Compound & Space group & Functional & Remark & Highest-frequency Γ mode without LO–TO splitting [1/cm] & observed \\
\hline
Ca₂Al₆O₁₁ & #58 & PBE0 & without LO-TO splitting & 982 & - \\
AgC3N4H2 & Pna21 & r2SCAN & without LO-TO splitting & 3230 & - \\
Ba₂ZnO₂I₂ & #12 & HSEsol & without LO-TO splitting & 671 & - \\
GdTiTaO6 & P312 & r²SCAN+U & without LO-TO splitting & 760 & - \\
barium zincate & #152 & HSE06 & without LO-TO splitting & 628 & - \\
BiNbO4 & P-1 & r2SCAN & without LO-TO splitting & 885 & highest zone-centre phonon = 900 cm⁻¹ (powder, Raman scattering at room temperature) \\
geikielite (MgTiO3) & R-3 & r2SCAN & without LO-TO splitting & 717 & highest zone-centre phonon = 714 cm⁻¹ (powder, 293 K, Raman spectroscopy) \\
ordered Mg₀.₂Zn₀.₈O & #36 & r2SCAN & without LO-TO splitting & 591 & - \\
La₃Ga₅SnO₁₄ & #150 & r²SCANh & without LO-TO splitting & 771 & - \\
HgGaAlSe₄ & #82 & r²SCANh & without LO-TO splitting & 366 & - \\
chromium tantalate & #109 & r²SCAN+rVV10 & without LO-TO splitting & 862 & - \\
thortveitite-type cadmium pyrovanadate & - & r²SCANh & without LO-TO splitting & 951 & - \\